Within revPBE, CsCl-type AlFe (+0.8% biaxial strain in the (001) plane) is found to have a V/N of 12.3 Å^3/atom. In experiments on unstrained AlFe (Pm-3m), the volume is 12.32 Å³/atom (diffraction).

Within PBE+D3(BJ), paraguanajuatite (Bi2Se3) (at 6 GPa) is found to have a V/N of 25.3 Å^3/atom. As measured, Bi2Se3 (R-3m) at ambient pressure has a volume of 28.38 Å³/atom (diffraction).

Within r²SCAN, Rh3Pb2Te2 (R-3m) is found to have a V/N of 22.1 Å^3/atom.

the Mn-Fe-Co-Ni compound MnFeCo3Ni3 (Pmmm) was studied in GGA-PBE (remark: doubtful), where its V/N equals 11.2 Å^3/atom.

ScGaAl2N4 (P-42m) (+0.8% biaxial strain in the (001) plane) was studied in GGA-PBE, where its V/N equals 12.1 Å^3/atom.

Within GGA-PBEsol, chalcopyrite CdGeP2 (I-42d) (+1.5% uniaxial strain along [100]) is found to have a V/N of 22.3 Å^3/atom. In experiments on unstrained CdGeP2 (I-42d), the volume is 22.15 Å³/atom (diffraction).

lanthanum boride (LaB6) (Pm-3m) (at 8 GPa) was studied in r²SCAN, where its V/N equals 9.8 Å^3/atom. As measured, LaB6 (Pm-3m) at ambient pressure has a volume of 10.26 Å³/atom (diffraction).

the Be-Ta compound Be12Ta (I4/mmm) was studied in SevenNet-0 (machine-learned potential), where its V/N equals 8.7 Å^3/atom.

lead iron niobium oxide (Pb2FeNbO6) (P4/mmm) (-1.6% biaxial strain in the (001) plane) was studied in GGA-PBEsol, where its V/N equals 12.3 Å^3/atom.

Within GFN1-xTB (tight binding), rock-salt TiN (Fm-3m) (at 10 GPa) is found to have a V/N of 8.8 Å^3/atom. When TiN (Fm-3m) at ambient pressure is measured, the volume is 9.49 Å³/atom (diffraction).

Within GFN1-xTB (tight binding), indium gallium aluminum phosphide (InGaAl4P6) (C222) (-0.75% uniaxial strain along [010]) is found to have a V/N of 22.3 Å^3/atom.

KNa4CuSb2 (R-3m) was studied in SevenNet-0+D3(BJ) (machine-learned potential), where its V/N equals 26.3 Å^3/atom.

Within MACE-MPA-0 (machine-learned potential), HgO3Si (C2/m) is found to have a V/N of 12.2 Å^3/atom.

Al2NP (R3m) (-1% uniaxial strain along [1-100]) was studied in GGA-PBEsol, where its V/N equals 14.9 Å^3/atom.

fluorite O2Ti was studied in rSCAN, where its V/N equals 9.2 Å^3/atom. Measurements on O2Ti (P42/mnm) find a volume of 10.39 Å³/atom (300 K, diffraction).

Within PBE+U, B2C2Eu (P4_2/mmc) is found to have a V/N of 11.8 Å^3/atom.